## BaCaAg2Sn2 (Imm2, #44), -0.75% biaxial strain in the (100) plane
HSE06 results
volume per atom: 27.5 Å³ per atom

## CrB-type YSi (Cmcm)
AM05 results
volume per atom: 21.0 Å³ per atom

## BaYAgSSe2 (Cmcm, #63)
r²SCAN results
volume per atom: 26.1 Å³ per atom

## Ca2Rh3Zn (R-3m, #166)
SG4 results
volume per atom: 17.4 Å³ per atom

## KNaLiVS4 (I-4, #82)
SevenNet-l3i5 (machine-learned potential) results
volume per atom: 25.0 Å³ per atom

## Hg3Zn3S4Te2 (Cm, #8)
r2SCAN+D3(BJ) results
volume per atom: 25.2 Å³ per atom

## Hf6N2O (P-31m, #162)
rev-vdW-DF2 results
volume per atom: 15.1 Å³ per atom

## SnH (R-3m, #166)
LDA results
volume per atom: 18.0 Å³ per atom

## B4CO4 (I-4, #82), at 2.5 GPa
r²SCAN results
volume per atom: 6.6 Å³ per atom

## Ca3SiO (Imma, #74), -3.6% uniaxial strain along [010]
GGA-PBEsol results
volume per atom: 19.8 Å³ per atom
expt.: unstrained Ca3SiO (Pnma): volume = 20.98 Å³/atom (diffraction)

## MgCdGa4O8 (F-43m, #216)
r²SCAN results
volume per atom: 10.9 Å³ per atom

## InAl3N2As2 (P3m1, #156), -1% biaxial strain in the (11-20) plane
PET-OMAD-S (machine-learned potential) results
volume per atom: 17.3 Å³ per atom

## Hf5W (P4/mmm)
optB86b-vdW results
volume per atom: 20.7 Å³ per atom

## In4SbBi3 (P-43m, #215)
PET-OMAD-S (machine-learned potential) results
volume per atom: 37.1 Å³ per atom

## A15 V3Au, +1.6% biaxial strain in the (110) plane
PET-MAD-S 1.6 (machine-learned potential) results
volume per atom: 14.4 Å³ per atom
expt.: unstrained V3Au (Pm-3m): volume = 15.57 Å³/atom (diffraction)

## BaAlSnH (P3m1, #156)
r²SCAN results
volume per atom: 24.5 Å³ per atom

## AuSn2 (Fm-3m, #225)
r²SCAN results
volume per atom: 25.3 Å³ per atom
expt.: AuSn2 (Pbca): volume = 23.88 Å³/atom (diffraction)

## thortveitite-type Sc2Ge2O7, +1.5% biaxial strain in the (100) plane
optB88-vdW results
volume per atom: 12.9 Å³ per atom

## Mg2Cd4SeTe5 (P3m1, #156)
r²SCAN results
volume per atom: 33.6 Å³ per atom

## CsCl-type CsI, at 2 GPa
LDA results
volume per atom: 39.1 Å³ per atom
expt.: CsI (Pm-3m) at ambient pressure: volume = 47.62 Å³/atom (diffraction)

## TiMo (Fd-3m)
GGA-PBEsol results
volume per atom: 15.4 Å³ per atom

## Ni4W (I4/m, #87)
r2SCAN+rVV10 results
volume per atom: 11.3 Å³ per atom
expt.: volume = 11.67 Å³/atom (diffraction)

## TaSi5C6 (P3m1, #156)
PET-OMat-S (machine-learned potential) results
volume per atom: 11.1 Å³ per atom

## rock-salt GaTe (Fm-3m, #225), +2.25% biaxial strain in the (001) plane
GGA-PBEsol results
volume per atom: 25.1 Å³ per atom
expt.: unstrained GaTe (C2/m): volume = 29.94 Å³/atom (diffraction)

## PbGe4O9 (C2, #5)
HSE06 results
volume per atom: 12.8 Å³ per atom
expt.: volume = 12.59 Å³/atom (diffraction)

## Hg2SSe (I-42d, #122)
Stillinger-Weber (force field) results
volume per atom: 26.6 Å³ per atom

## Ti2CuAg3 (P-6m2, #187), -0.75% biaxial strain in the (11-20) plane
HSE06 results
volume per atom: 16.0 Å³ per atom

## In2GaBSb3P (Pmm2, #25)
r²SCAN results
volume per atom: 26.6 Å³ per atom

## In7P3As3Sb (R3m, #160)
PET-MAD-S 1.6 (machine-learned potential) results
volume per atom: 28.1 Å³ per atom

## Zr2CuP (Amm2)
r2SCAN+rVV10 results
volume per atom: 17.0 Å³ per atom

## Ra2LaMoO6 (Fm-3m, #225)
GGA-PBEsol results
volume per atom: 16.1 Å³ per atom

## ZrTi2MoGe2 (P4mm, #99)
GGA-PBEsol results
volume per atom: 16.2 Å³ per atom